hexagonal Fe2BP3O12 (P6_3/m) / r2SCAN+rVV10 / atomic volume: 11 Å^3/atom [experiment: volume 11.49 Å³/atom (293 K, diffraction)]
tetradymite-type Sb2Te2Se (R-3m) / r2SCANh / Debye temperature: 158 K
Heusler Ni2ZrAl / r²SCAN / E_form: -0.6 eV/atom
monoclinic thallium gallium diselenide / AM05 (remark: it relaxed far from the starting structure) / atomic volume: 29 Å^3/atom [experiment: volume 28.00 Å³/atom (diffraction)]
tetragonal Zr2Ga (I4/mcm) / BEEF-vdW, with its ensemble's spread / E_form: -0.5 eV/atom [experiment: formation enthalpy -160 kJ/mol (give or take 0.022, by direct synthesis calorimetry)]
gallium nitride / LDA / NAC-corrected ω_max at Γ: 736 cm⁻¹ [experiment: zone-centre LO phonon 741 cm⁻¹ (E1, Raman)]
γ-silicon nitride (Fd-3m) / BEEF-vdW / E_form: -0.9 eV/atom [experiment: formation enthalpy -776 kJ/mol (powder, oxide melt drop solution calorimetry)]
cubic europium (Im-3m) / B3LYP / Debye temperature: 113 K [experiment: Eu (phase not stated): Debye temperature 118 K (from elastic constants, value at 0 K)]
B2 NiGa (Pm-3m) / r²SCAN / lattice parameter a: 2.878 angstrom [experiment: a = 2.896 Å]
beta-gallium(II) sulfide (P6_3/mmc) / GGA-PBE / electronic dielectric constant: 5.29 [experiment: electronic permittivity 6.7 (hexagonal, in the basal plane)]
RbC8 (Fddd) / PBE0 / E_form: 0.0 eV/atom [experiment: formation enthalpy -11.6 kcal/mol (298 K)]
cubic thallic oxide (Ia-3) / vdW-DF2 / atomic volume: 17 Å^3/atom [experiment: volume 14.65 Å³/atom (diffraction)]